First-principles data

crystal; space group; case; functional; remark; result; expt.
Fe6InSb; P4/mmm; +2.4% biaxial strain in the (001) plane; PET-OMat-S (machine-learned potential); -; atomic volume 13.9 Å³ per atom; -
Hf3C2; P4/mbm; on the lattice of Hf3B2; LAK; -; electronic DOS in a window of about ±0.2 eV centered on the Fermi energy 0.636 states/eV per atom; -
VW3Se8; Pmm2; -0.5% biaxial strain in the (010) plane; r²SCAN+rVV10; -; calculated bandgap 0.00 eV; -
InScSe3; P2_1/m; -; PBEsol; -; atomic volume 24.4 Å³ per atom; -
PbZnSe2; Pmc21; -; MACE-MPA-0 (machine-learned potential); -; lowest zone-center optical phonon frequency (negative if imaginary) 22.95 cm^-1; -
PdS5; C2/m; -; PBEsol; -; formation energy per atom -0.05 eV per atom; -
monoclinic benzene (C6H6); P21/c; at 1.5 GPa; non-SCC DFTB+LJ (tight binding); -; calculated direct gap Eg,dir 5.454 eV; -
Al8N2P4SbAs; Fmm2; +4.5% uniaxial strain along [001]; HSE06; doubtful; calculated bandgap 0.27 eV; -
CaPS3; R-3; -; B1WC; -; calculated bandgap 3.87 eV; -
La2NiCuSi4; Amm2; -2.4% biaxial strain in the (001) plane; MACE-MPA-0 (machine-learned potential); -; atomic volume 17.9 Å³ per atom; -
La2SiO2; I4/mmm; -; r2SCAN; -; "mass density 5.043 g/cm³; mean nearest-neighbour distance 2.603 angstrom; cell length a 3.970 angstrom; lattice parameter c 14.12 angstrom; average Si-site bond length (20 nearest neighbors) 3.857 angstrom"; -
PtSrF6; Fm-3m; +4.5% biaxial strain in the (001) plane; HSE06; doubtful; reciprocal of the direction-averaged inverse hole effective mass 7.657 m₀; -
CrNiNa2F7; Imma; -; PBEsol; -; atomic volume 12.2 Å³ per atom; volume = 12.37 Å³/atom (diffraction)
Ag2CuAu9; Cmmm; at 8 GPa; r2SCAN; -; "longest center-to-vertex distance in the Cu coordination polyhedron 2.810 angstrom; volume change -4.697 %"; -
C5H7N11O6; P-1; -; rVV10; -; atomic volume 9.8 Å³ per atom; volume = 9.97 Å³/atom (150 K, diffraction)
Al3Ir2Nb; P4/mmm; -; PET-OMat-S (machine-learned potential); -; atomic volume 14.8 Å³ per atom; -